BeS4TeZn4 (R3m), -1.2% [11-20] uniaxial strain
functional: HSE06
mean atomic volume: 20 Å^3/atom

MoRu (Pm-3m)
functional: MACE-MPA-0 (machine-learned potential)
mean atomic volume: 15 Å^3/atom

C2HfSc (P63/mmc)
functional: MACE-MPA-0 (machine-learned potential)
mean atomic volume: 13 Å^3/atom

Y4Zr (I4/m)
functional: SevenNet-l3i5 (machine-learned potential)
mean atomic volume: 30 Å^3/atom

Ni2AgSb (Fm-3m)
functional: SCAN
mean atomic volume: 14 Å^3/atom

CaCo4Ge4Yb (Cmmm)
functional: BEEF-vdW
mean atomic volume: 16 Å^3/atom

Cu2O5Sc2Se2Sr3 (I4/mmm)
functional: r2SCAN
mean atomic volume: 16 Å^3/atom

Au3MgTi2 (P4/mmm)
functional: HSE06
mean atomic volume: 17 Å^3/atom

GeHgNa2SSe2Te (P1)
functional: r2SCAN
mean atomic volume: 27 Å^3/atom

AgCl3 (R-3m)
functional: LDA
remark: doubtful: it relaxed to a cell whose proportions differ from the given one's by over 8%
mean atomic volume: 24 Å^3/atom

rock-salt ZrC (Fm-3m)
functional: MS2
mean atomic volume: 13 Å^3/atom
experiment: volume 12.98 Å³/atom (298 K, diffraction)

AlAuTi (P-62m)
functional: r2SCAN
mean atomic volume: 17 Å^3/atom

cubic SrF2 (Fm-3m), started as fluorite
functional: r2SCAN
mean atomic volume: 16 Å^3/atom
experiment: volume 15.54 Å³/atom (diffraction)

Be2Se3Zn (Cc)
functional: HSE06
mean atomic volume: 19 Å^3/atom

BBrClI (P21/m), under an applied pressure of 2 GPa
functional: r2SCAN+D3(BJ)
mean atomic volume: 27 Å^3/atom

Bi3Br2Ca6I (C2/m)
functional: PBEsol
mean atomic volume: 33 Å^3/atom

LaTa2Ru3 (P4/mmm)
functional: r2SCAN
mean atomic volume: 18 Å^3/atom

Al5P3BiSb (R3m)
functional: PET-MAD-S 1.6 (machine-learned potential)
mean atomic volume: 24 Å^3/atom

Ag4SbSn (P4/mmm), (110) biaxial strain, ε = +1.5%
functional: HSE06
remark: doubtful: the k-mesh, or the interpolation on it, may be too coarse
mean atomic volume: 21 Å^3/atom

ordered Sc0.25Ga0.25Al0.5N (Pmm2), (001) biaxial strain, ε = +1%
functional: PET-OMAD-S (machine-learned potential)
mean atomic volume: 12 Å^3/atom

NiAl2 (P-62m)
functional: PBEsol
mean atomic volume: 13 Å^3/atom

S3SiTl (P-31m), (0001) biaxial strain, ε = +1%
functional: r2SCAN+D4
mean atomic volume: 23 Å^3/atom

Co2RuV (P4/mmm)
functional: SOGGA
mean atomic volume: 11 Å^3/atom

AgCaGaLa (F-43m)
functional: r2SCAN
mean atomic volume: 26 Å^3/atom